Simulation summary

1. InBAs2 (space group P-4m2, no. 115), +4.5% biaxial strain in the (001) plane, other dimensions held: GGA-PBE mean density of states in a window of roughly ±0.2 eV centred on EF 0.062 states/eV per atom, energy relative to the unstrained structure 37.75 meV atom⁻¹, ⟨σ∥⟩ (tension positive) 5.869 GPa
2. Zr2CrB2 (space group P4/mbm), on the lattice of Nb2CrB2: r2SCAN meta-GGA mean density of states in a window of roughly ±0.2 eV centred on EF 0.532 states/eV per atom, spin polarization near EF -43.50 %, highest spin magnetic moment among all atomic sites 1.530 Bohr magnetons
3. Ti2SnCGe2 (space group P3m1, no. 156): rev-vdW-DF2 mean density of states in a window of roughly ±0.2 eV centred on EF 0.575 states/eV per atom
4. dhcp cobalt: PW91 mean density of states in a window of roughly ±0.2 eV centred on EF 0.883 states/eV per atom, average vF 3.289 10⁵ m/s, spin polarization near EF -64.65 %, highest spin magnetic moment among all atomic sites 1.673 Bohr magnetons; vs measured: Co (phase not stated): ordered moment = 1.71 μB (for Co, net of 3d and 4s parts, neutron diffraction)
5. ordered W0.2Mo0.8 (space group I4/mmm, no. 139): DFT-LDA mean density of states in a window of roughly ±0.2 eV centred on EF 0.953 states/eV per atom
6. TiMoRu3Ir3 (space group P4mm), on the lattice of TiMoRu3Ni3: r2SCAN meta-GGA mean density of states in a window of roughly ±0.2 eV centred on EF 0.677 states/eV per atom
7. FeCoNi (space group P3m1), +3% uniaxial strain along [0001]: GGA-PBE mean density of states in a window of roughly ±0.2 eV centred on EF 1.144 states/eV per atom, average vF 2.638 10⁵ m/s, spin polarization near EF -68.96 %, highest spin magnetic moment among all atomic sites 2.505 Bohr magnetons
8. HfWCSi (space group R3m): WC mean density of states in a window of roughly ±0.2 eV centred on EF 0.307 states/eV per atom, average vF 3.569 10⁵ m/s
9. ScBN2 (space group P-6m2, no. 187), on the lattice of AlBN2: optB88-vdW mean density of states in a window of roughly ±0.2 eV centred on EF 0.370 states/eV per atom
10. InV2Nb (space group Ama2, no. 40), +0.75% biaxial strain in the (001) plane: GGA-PBE mean density of states in a window of roughly ±0.2 eV centred on EF 1.364 states/eV per atom, energy relative to the unstrained structure 1.348 meV atom⁻¹, ⟨σ∥⟩ (tension positive) 1.456 GPa
11. TiTaCAl (space group R3m, no. 160): RPBE mean density of states in a window of roughly ±0.2 eV centred on EF 0.329 states/eV per atom, average vF 3.628 10⁵ m/s
12. nickel(II) oxide (NiO) (space group P4/nmm, no. 129): DFT-LDA mean density of states in a window of roughly ±0.2 eV centred on EF 0.778 states/eV per atom, average vF 2.400 10⁵ m/s, highest spin magnetic moment among all atomic sites 0.000 Bohr magnetons; vs measured: NiO (Fm-3m): ordered moment = 1.77 μB (for Ni)
13. InCuAgNi3 (space group P-6m2, no. 187), at 10 GPa: GGA-PBEsol mean density of states in a window of roughly ±0.2 eV centred on EF 0.599 states/eV per atom
14. ThCr2Si2-type Ru2BaAs2 (space group I4/mmm, no. 139): r2SCAN meta-GGA mean density of states in a window of roughly ±0.2 eV centred on EF 0.342 states/eV per atom
15. gallium-I, -1.6% uniaxial strain along [010]: PW91 mean density of states in a window of roughly ±0.2 eV centred on EF 0.220 states/eV per atom
16. PtNiAl3 (space group P3m1): GGA-PBEsol mean density of states in a window of roughly ±0.2 eV centred on EF 0.211 states/eV per atom
17. Fe7Mn (space group P2/m, no. 10), +3% biaxial strain in the (001) plane, other dimensions held: GGA-PBE mean density of states in a window of roughly ±0.2 eV centred on EF 0.907 states/eV per atom, spin polarization near EF 34.48 %, highest spin magnetic moment among all atomic sites 2.454 Bohr magnetons, ⟨σ∥⟩ (tension positive) 11.62 GPa
18. SnSeTe (space group R3m, no. 160): r2SCAN+rVV10 mean density of states in a window of roughly ±0.2 eV centred on EF 0.501 states/eV per atom, average vF 6.826 10⁵ m/s
19. C15b Ni5Zr, -2.4% biaxial strain in the (111) plane: WC mean density of states in a window of roughly ±0.2 eV centred on EF 1.167 states/eV per atom, spin polarization near EF -12.42 %, highest spin magnetic moment among all atomic sites 0.140 Bohr magnetons
20. CoTi (space group R-3m, no. 166): GGA-PBEsol mean density of states in a window of roughly ±0.2 eV centred on EF 1.021 states/eV per atom, average vF 3.747 10⁵ m/s, energy per atom referenced to the P-6m2 structure -52.59 meV atom⁻¹
21. MoZrN2 (space group P-3m1, no. 164): DFT-LDA mean density of states in a window of roughly ±0.2 eV centred on EF 0.304 states/eV per atom, average vF 3.670 10⁵ m/s
22. PbInPtNa (space group F-43m, no. 216): SCAN mean density of states in a window of roughly ±0.2 eV centred on EF 0.298 states/eV per atom, average vF 9.089 10⁵ m/s
23. fcc copper: r2SCAN+rVV10 mean density of states in a window of roughly ±0.2 eV centred on EF 0.282 states/eV per atom, average vF 11.53 10⁵ m/s, shear modulus (VRH average) 60.06 GPa, Hill-averaged Young's modulus 161.5 GPa, single-crystal elastic constant C11 211.9 GPa, single-crystal elastic constant C12 153.8 GPa; vs measured: shear modulus = 46 GPa (99.90% pure), Young's modulus = 125 GPa (fcc, 298 K), C11 = 168 GPa (fcc, single crystal, 298 K), C12 = 122 GPa
24. Co7Mn (space group P4/mmm, no. 123), +1.2% biaxial strain in the (001) plane: GGA-PBE mean density of states in a window of roughly ±0.2 eV centred on EF 1.440 states/eV per atom, spin polarization near EF -24.72 %, highest spin magnetic moment among all atomic sites 1.743 Bohr magnetons